* BeHg5S4Te2 [P3m1, trigonal]: PET-MAD-S 1.6 (machine-learned potential) energy of formation -0.27 eV/atom
* YLi2Ga2 [I4/mmm, tetragonal]: WC (remark: doubtful: it includes the strain energy of another functional's geometry) energy of formation -0.30 eV/atom
* MgMn3Te4 [P-43m, cubic]: GGA-PBEsol (remark: not the ground state) energy of formation -0.11 eV/atom
* Sc2Se2S [R3m, rhombohedral]: HSE06 (remark: doubtful: it includes the strain energy of another functional's geometry) energy of formation -1.95 eV/atom
* C10H8 [P21/c]: rVV10 energy of formation -0.10 eV/atom; vs observed: formation enthalpy 78.53 kJ/mol (298.15 K, combustion calorimetry)
* Pb4BiSbBr2 [P2/m, monoclinic]: vdW-DF2 energy of formation -0.50 eV/atom
* MnNiSn [F-43m, cubic]: LDA energy of formation 0.10 eV/atom
* MgSc3Au2 [P4/mmm, tetragonal]: TPSS (remark: doubtful: it includes the strain energy of another functional's geometry) energy of formation -0.54 eV/atom
* ordered IrPSe0.75S0.25 [R3, rhombohedral]: HSE06 energy of formation -0.86 eV/atom
* NbO2 [I41/amd]: GGA-PBEsol energy of formation -2.60 eV/atom; vs observed: NbO2 (α, I41/a): formation enthalpy -795.3 kJ/mol, or -2.748 eV/atom (298 K)
* ordered ScHf0.5Zr1.5Al3 [P1, triclinic]: N12 (remark: doubtful: it includes the strain energy of another functional's geometry) energy of formation -0.43 eV/atom
* Cs2SCl2Br4 [I4/mmm, tetragonal]: GGA-PBEsol energy of formation -1.08 eV/atom
* SrTaNO2 [P4mm, tetragonal]: RPA@r2SCAN energy of formation -2.57 eV/atom
* Mn2Fe3GaS8 [R-3m, rhombohedral]: HSE06 (remark: doubtful) energy of formation -0.64 eV/atom
* Ga9SnBi2 [P4/mmm]: GGA-PBEsol energy of formation 0.07 eV/atom
* HfTa2Pt2S10 [C2/m]: r2SCAN+D3(BJ) energy of formation -1.02 eV/atom
* SrLa2SnO6 [R-3]: GGA-PBEsol energy of formation -2.87 eV/atom
* Al3Ga4N4As3 [Imm2, orthorhombic]: OFR2 (remark: doubtful: it includes the strain energy of another functional's geometry) energy of formation -0.43 eV/atom
* Sn4SSe6Te [P3m1]: rVV10 energy of formation -0.28 eV/atom
* Cs2LiRhF6 [P-3m1, trigonal]: r²SCAN energy of formation -2.68 eV/atom
* Pt2NiPdO8 [P-1, triclinic]: HSE06 (remark: doubtful: it includes the strain energy of another functional's geometry) energy of formation -0.41 eV/atom
* FeCu8 [I4/mmm, tetragonal]: SevenNet-0 (machine-learned potential) energy of formation 0.09 eV/atom
* arsenic(III) telluride (As2Te3) [R-3c, rhombohedral]: r2SCAN+rVV10 (remark: doubtful: it includes the strain energy of another functional's geometry) energy of formation 0.15 eV/atom; vs observed: As2Te3 (C2/m): formation enthalpy -9 kcal/mol, or -0.0781 eV/atom (298 K)
* RuNi2Si4 [R-3m, rhombohedral]: GGA-PBEsol energy of formation -0.42 eV/atom
* Rh6NiCu [C2/m]: r2SCAN+rVV10 (remark: doubtful: it includes the strain energy of another functional's geometry) energy of formation 0.03 eV/atom
* C2H9N4O4Bi [Cc, monoclinic]: rVV10 energy of formation -0.63 eV/atom
* Mg2Be3S4Se [Imm2, orthorhombic]: HSE06 energy of formation -1.20 eV/atom
* FrKScAgCl6 [F-43m, cubic]: TM energy of formation -1.88 eV/atom
* ordered In0.5Ga1.5NAs [P3m1, trigonal]: r²SCAN energy of formation -0.22 eV/atom
* Gd2Pt5Si2 [P4/mmm, tetragonal]: r²SCAN energy of formation -1.13 eV/atom
* Rb3FeO4 [I4/mmm, tetragonal]: GGA-PBEsol energy of formation -1.25 eV/atom
* BaNiSn3 [I4mm, tetragonal]: RPA@r2SCAN energy of formation -0.52 eV/atom